Within GGA-PBE, the (001) facet of monoclinic Mo1 W1 (P2_1/m) (film thickness 20.7 Å) is found to have a D(E) averaged from about 0.2 eV below to about 0.2 eV above EF of 0.628 states/eV per atom. orthorhombic Al1 As2 In3 P1 Sb1 (Amm2) was studied in GGA-PBEsol, where its E_f equals -0.05 eV per atom. Within GGA-PBEsol, a neutral Hf vacancy defect (site 1 of 2) in orthorhombic Hf1 N2 Ta1 (Amm2) (36 atoms per supercell) is found to have a mean radial displacement of the defect's first coordination shell (positive outward) of 0.066 angstrom and a largest displacement of a host atom of 0.083 angstrom. The (110) facet of cubic Ag1 Mg1 Ti1 Tl1 (F-43m) (film thickness 9.6 Å) was studied in r²SCAN, where its surface energy γ equals 0.91 J m-2. Within GGA-PBEsol, the (11-20) surface of PtIr (R-3m) (6.9 Å film) is found to have a mean nearest-neighbour (NN) spacing of 2.622 angstrom, a slab thickness d between the centres of the outermost atoms of 5.414 angstrom and a closest atom–atom distance of 2.565 angstrom. Within LDA, an O-for-N substitution (next to 4 Al) in trigonal Al1 Ga1 N2 (P3m1) (doped with 6.25% oxygen) is found to have a computed largest energy gap near the Fermi level of 2.344 eV and a computed E_gap (HOMO-LUMO) of 0.000 eV. defect chalcopyrite cadmium indium telluride was studied in PBEsol+D3(BJ), where its cell volume per atom equals 32.4 Å3/atom. In experiments on it, the volume is 34.10 Å³/atom (diffraction). The (11-20) facet of rhombohedral B1 Ga1 Sb2 (R3m) (film thickness 8.1 Å) was studied in GGA-PBE, where its mean nearest-neighbour (NN) spacing equals 2.374 angstrom, its slab thickness d between the centres of the outermost atoms equals 7.275 angstrom and its closest atom–atom distance equals 2.260 angstrom. The (010) facet of monoclinic O5 Ta1 V1 (P2_1/m) (film thickness 5.6 Å) was studied in PET-OMAD-S (machine-learned potential), where its surface energy γ equals 0.56 J m-2. Within r²SCAN, the (010) facet of orthorhombic PtGe2 (platinum digermanide) (Pnnm) (film thickness 15.5 Å) (remark: doubtful: it includes the strain energy of another functional's geometry) is found to have a surface energy γ of 1.22 J m-2. orthorhombic Pd1 Pt1 Zn2 (Cmcm) was studied in PET-OMAD-S (machine-learned potential), where its E_f equals -0.59 eV per atom. A neutral Ta-on-Ag antisite in LiAgTa2O6 (R3) (40-atom cell) was studied in GGA-PBEsol (remark: doubtful: the moment doesn't fit the electron count, so bands are partly filled on this k-mesh), where its net spin magnetic moment per cell equals 0.718 μ_B and its maximum site-projected spin moment equals 0.115 μ_B. Within GGA-PBE, the (010) facet of alpha-zirconium monosilicide (Pnma) (film thickness 3.8 Å) is found to have a WF of 3.97 eV. Within BLYP, the (110) surface of NbN (I41md) (7.1 Å film) (remark: doubtful: it includes the strain energy of another functional's geometry) is found to have a surface energy γ of 2.21 J m-2. Within MACE-MPA-0 (machine-learned potential), tetragonal Cu1 In4 Li1 (I422) is found to have a C44 of 7.80 GPa. Within LDA, the (11-20) facet of wurtzite aluminum phosphide (P6_3mc) (film thickness 7.8 Å) is found to have a computed band-gap energy of 1.90 eV. In experiments on bulk AlP (F-43m), the band gap is 2.45 eV (300 K, indirect). Within r2SCAN+D3(BJ), rhombohedral Ga1 In1 Se1 Te1 (R3m) is found to have an E_f of -0.53 eV per atom. Within RPBE, a neutral native Sc interstitial in rhombohedral In3 O6 Sc1 (R3) (30-atom cell, chemical potentials of the pure elements) (remark: doubtful: it includes the strain energy of another functional's geometry) is found to have a ΔEf of 0.93 eV. Within PBE+D3(BJ), the (010) surface of Ba2Sn (Pnma) (5.5 Å film) is found to have a WF of 2.11 eV. monoclinic Mo2 S6 W1 (Cm) was studied in HSE, where its computed band-gap energy equals 1.40 eV. N substituting for O (site 5 of 6) in MgZnO2 (Cm) (8.33% N) was studied in GGA-PBE, where its net spin magnetic moment per cell equals 0.999 μ_B and its maximum site-projected spin moment equals 0.489 μ_B. orthorhombic Ca2PbO4 (calcium plumbate) (Pbam) was studied in GGA-PBE, where its a equals 5.884 angstrom, its unit-cell edge length b equals 9.921 angstrom, its c lattice constant equals 3.419 angstrom, its theoretical density equals 5.846 g/cc, its mean nearest-neighbour (NN) spacing equals 2.248 angstrom and its Pb–neighbour distance averaged over the 6 closest atoms equals 2.235 angstrom. As measured, Ca2PbO4 (Pbam) has a = 5.832, b = 9.766, c = 3.375 Å (diffraction, on the paper's own axes). The (110) surface of Zn3SO2 (Cmc21) (15.3 Å film) was studied in GGA-PBEsol, where its electron affinity (EA) equals 4.78 eV. Within r²SCAN, an O-for-N substitution in hexagonal N2 Sc1 Ta1 (P6_3/mmc) (on 1 of 16 sublattice sites) is found to have a D(E) averaged from about 0.4 eV below to about 0.4 eV above EF of 0.219 states/eV per atom. The (100) facet of tetragonal Ge1 Si1 (I-4m2) (film thickness: 3.9 Å, termination: H) was studied in GGA-PBEsol, where its electron affinity (EA) equals 3.01 eV. The (100) facet of orthorhombic Al3 P1 Sb2 (Imm2) (film thickness 6.3 Å) was studied in LAK, where its ionization potential equals 5.33 eV. An Au-for-Mg substitution (site 3 of 3) in hexagonal Mg2 O3 Zn1 (P-6m2) (on 1 of 16 sublattice sites) was studied in r²SCAN, where its net spin magnetic moment per cell equals 1 μ_B and its maximum site-projected spin moment equals 0.464 μ_B. hexagonal Ge3 Zr5 (P6_3/mcm) was studied in GGA-PBE, where its D(E) averaged from about 0.4 eV below to about 0.4 eV above EF equals 0.556 states/eV per atom. A sheet of PbSnBr4 was studied in HSEsol, where its computed band-gap energy equals 2.95 eV. GaAlSe3 (R3c) was studied in HSE06@PBE, where its computed band-gap energy equals 0.92 eV. Within mBJ, Ge5Si2 (P-1) is found to have a computed largest energy gap near the Fermi level of 1.088 eV and a computed E_gap (HOMO-LUMO) of 1.088 eV. The (11-20) surface of GaAlP2 (P3m1) (9.6 Å film) was studied in SCAN (remark: doubtful: it includes the strain energy of another functional's geometry), where its surface energy γ equals 0.91 J m-2.